formula	symmetry	case	functional	remark	result	measured
CdZnSnSe4	I-4	-	MACE-MPA-0 (machine-learned potential)	-	min. optical phonon freq. at Γ (imag. as negative) 55.20 cm-1	-
CaSO4	Pmn21	-	PBEsol	-	volume 12.7 Å^3/atom	CaSO4 (Cmcm): volume 12.72 Å³/atom (diffraction)
hexagonal V3WC4	No. 187	in the WMo3C4 lattice	PBEsol	doubtful	ρ_ph(300 K) in the ab plane 78.31 micro-ohm cm; phonon-induced electrical resistivity in the c direction at room temperature 97.47 micro-ohm cm; λ_ep 1.411; electronic mean free path at room temperature 1.003 nm	-
cubic InCu4Mn	No. 216	ε_[110] = +3%, uniaxial	r2SCAN+rVV10	-	magnetic moment 0.70 Bohr magnetons per atom	-
ZrVI6	P-31m	at 8 GPa	HSE06+D3(BJ)	not the ground state	magnetic moment 0.38 Bohr magnetons per atom	-
YRhAuCu	Pmmm	on the lattice of YRhAuAg	PBEsol	-	λ_ep 0.100; electronic mean free path at room temperature 38.89 nm	-
trigonal Au2LaSrP2	No. 164	-3.6% [11-20] uniaxial strain, lateral dimensions fixed	LDA	-	N(E) within ~0.2 eV of E_F 0.365 states/eV per atom	-
rhombohedral Bi2SnSe2Te2	No. 160	+0.8% (0001) biaxial strain	GFN1-xTB (tight binding)	-	strain-induced change in total energy 0.660 meV atom⁻¹; mean in-plane stress (negative in compression) 0.506 GPa	-